{"formula": "silica", "sg": "I4_1/amd, no. 141", "xc": "PBE0@PBE", "calculated band gap [eV]": 8.93, "measured": "SiO2 (phase not stated): band gap 9.0 eV (indirect)"}
{"formula": "alpha-Ta2C", "sg": "P-3m1", "xc": "PBEsol", "volume [Å^3/atom]": 13.6, "measured": "volume 13.77 Å³/atom (293 K, diffraction)"}